Computed values

1. tetragonal Hf4ZnSi (hafnium zinc silicide) in I422: PET-OMAD-S (machine-learned potential) lowest zone-centre optic mode frequency (negative when imaginary) 86.81 cm^-1
2. orthorhombic O4SiSn(100) in Pmn21, d_slab = 5.9 Å: TPSS computed Eg^dir 1.611 eV
3. CuPt-ordered AlAs2Ga(11-20), d_slab = 12.2 Å: r²SCAN surface formation energy 0.79 J m-2
4. orthorhombic FeCo3 intermetallic in Pmmm, (110) face, d_slab = 8.0 Å: GGA-PBEsol computed band-gap energy 0.00 eV
5. orthorhombic CoGeNiSi(010) in Pmc21, d_slab = 11.8 Å: GGA-PBE mean NN distance 2.289 Å, slab thickness between the outermost nuclei 10.47 Å, separation of the closest pair of atoms 2.238 Å
6. wurtzite CdSe: GGA-PBEsol arithmetic mean of the Voigt and Reuss shear moduli 14.96 GPa, Hill-averaged Young's modulus 40.93 GPa, elastic stiffness coefficient c11 72.95 GPa, elastic stiffness coefficient c12 44.41 GPa, elastic stiffness coefficient c13 37.53 GPa, elastic stiffness coefficient c33 82.20 GPa [experiment: shear modulus = 15.3 GPa, Young's modulus = 50 GPa, C11 = 74.1 GPa (hexagonal, single crystal, 298 K), C12 = 45.16 GPa (hexagonal, single crystal, 298 K), C13 = 39.4 GPa, C33 = 83.6 GPa (hexagonal, single crystal, constant electric field)]
7. Y2Zn17 in R-3m: LAK (remark: doubtful: it includes the strain energy of another functional's geometry) ΔEf -0.25 eV per atom [experiment: formation enthalpy = -533 kJ/mol (298 K, Zn vapour pressure)]
8. orthorhombic WMo2Si6 (tungsten molybdenum silicide) in C222, (001) face, d_slab = 19.9 Å: RPBE (remark: doubtful: it includes the strain energy of another functional's geometry) surface formation energy 1.80 J m-2
9. monoclinic InAlGa2P4 (indium aluminum gallium phosphide) in Cm: SevenNet-l3i5 (machine-learned potential) V/N 22.2 Å³/atom
10. vacancy-ordered double perovskite Br6Rb2Sn(111), d_slab = 12.3 Å: HSE06@PBE computed Eg^dir 2.568 eV
11. monoclinic Ge3O8Si in C2, V_{Ge}^{×} center (site 2 of 2), calculated in a cell of 24 atoms: r²SCAN average outward breathing displacement of the defect's nearest neighbours -0.457 Å, maximum displacement of a host atom from its unrelaxed position 1.530 Å
12. trigonal MgCd2Cl6 (magnesium cadmium chloride) in P-31m, atomically thin sheet, 1L: revPBE+D3(BJ) electron band mass 1.56 m0
13. orthorhombic GeHfO8TiZr in P222: r²SCAN+rVV10 (remark: doubtful: the cell and its end members may not have kept one structure) energy of mixing ΔE_mix (reference states: HfZrTi2O8 and HfZrGe2O8, both in space group P422) -16.09 meV/atom
14. rhombohedral Sn4As3 (tin arsenide) in R-3m, (10-11) face, d_slab = 10.7 Å: MACE-MPA-0 (machine-learned potential) surface formation energy 0.39 J m-2
15. tetragonal Bi2O2S(100) in I4/mmm, d_slab = 3.8 Å: LDA valence band maximum below the vacuum level 5.25 eV
16. rhombohedral Bi(11-20), d_slab = 9.2 Å: GGA-PBE mean NN distance 3.065 Å, slab thickness between the outermost nuclei 6.703 Å, separation of the closest pair of atoms 3.065 Å
17. cubic AlB3P4 in P-43m, V_{B}^{×} center, calculated in a cell of 32 atoms: GGA-PBEsol (remark: doubtful: the moment doesn't fit the electron count, so bands are partly filled on this k-mesh) computed E_LUMO − E_HOMO 0.000 eV
18. tetragonal LiAgCl2 (lithium silver chloride) in I41/amd, Ni_{Ag} center, sublattice concentration 1/8: GGA-PBE (remark: doubtful: it includes the strain energy of another functional's geometry) substitutional energy 1.38 eV
19. alpha-Zr(0001) in P63/mmc, d_slab = 15.4 Å: RPBE D(E) averaged from about 0.2 eV below to about 0.2 eV above EF 1.367 states/eV per atom
20. hydrophilite (CaCl2), (010) face, d_slab = 19.2 Å: r²SCAN computed Eg^dir 5.946 eV [experiment: bulk CaCl2 (Pnnm): band gap = 10.5 eV (single crystal, XPS and quantum yield)]
21. Ca3SnSe4 in Pmmm, neutral Sn-on-Se antisite (site 3 of 3), 32-atom cell, from the pure elements: r²SCAN+D3(BJ) (remark: doubtful: it includes the strain energy of another functional's geometry) formation energy 4.14 eV
22. orthorhombic V2RuCoSi2 (vanadium ruthenium cobalt silicide) in Pmn21, (100) face, d_slab = 7.4 Å: BLYP D(E) averaged from about 0.2 eV below to about 0.2 eV above EF 0.848 states/eV per atom
23. hexagonal CrSi2 (chromium silicide) in P6422, (0001) face, d_slab = 10.5 Å: HSE06 CBM depth below vacuum 3.78 eV
24. orthorhombic Ge2Ir3NiSi2 in Fmm2: SevenNet-0 (machine-learned potential) B0 186 GPa